According to r2SCAN+rVV10, trigonal niobium dioxyfluoride (NbO2F) in P3_121 has a net magnetic moment of 0.0 μB/atom.

At the r2SCAN+rVV10 level, MgTe in P3m1 shows a volume of 34 Å³/atom. Experimentally, MgTe (P63mc) has a volume of 33.00 Å³/atom (diffraction).

According to r²SCAN, rhombohedral Ir3Te8 has a bulk modulus of 75 GPa.

According to r²SCAN, rhombohedral Pd2Rh3Nb in R3m has a computed band gap of 0.0 eV.

According to r²SCAN, trigonal Bi7PbNaSi6O24 in P3 has a bulk modulus of 57 GPa.

At the r2SCAN+U level, AuTaWO6 in C2221 shows a bulk modulus of 136 GPa.

According to r²SCAN, monoclinic IrSiP3 in Pc has a volume of 16 Å³/atom.

At the r²SCAN level, interstitial He in Sc6Rh16Si7 in Fm-3m shows a binding energy of one added He atom of -1.08 eV, a volume that one added He atom takes up of 2.1 Å³ and a change of the cell's net moment with one He atom added of 0.00 μB.

According to r²SCAN, tetragonal Nb2TaCuBa2O10 in P4/mmm has a shear modulus of 27 GPa and a Young's modulus of 76 GPa.

According to r²SCAN, a rhombohedral barium titanate(21-31) slab has a surface energy of 1.2 J/m2.

At the r²SCAN level, monoclinic TcMo5Ge6Si6 in P2/c shows a bulk modulus of 193 GPa.

At the r2SCAN+rVV10 level, monoclinic ordered BiCd0.5Zn0.5O2Br0.5Cl0.5 in Pm shows a density of 6.96 g/cm³, an energy above competing phases of 52 meV/atom and a cohesive energy of 3.62 eV/atom.

According to LDA, rhombohedral MoMg2B4 in R-3m has a formation energy of -0.2 eV/atom.

At the GGA-PBEsol level, tetragonal CrBa3O5 in P4/mmm shows a volume of 16 Å³/atom.

According to r2SCAN+U, the point defect O_i in tetragonal Fe2La2BaO7 in P4_2/mnm has a binding energy of one added O atom of -0.38 eV, a volume that one added O atom takes up of 7.9 Å³, a change of the cell's net moment with one O atom added of 0.00 μB and a size of the change of volume on adding one O atom of 7.9 Å³.

According to r²SCAN, cubic Pd6FeLa2 in Fm-3m has a net magnetic moment of 0.0 μB/atom.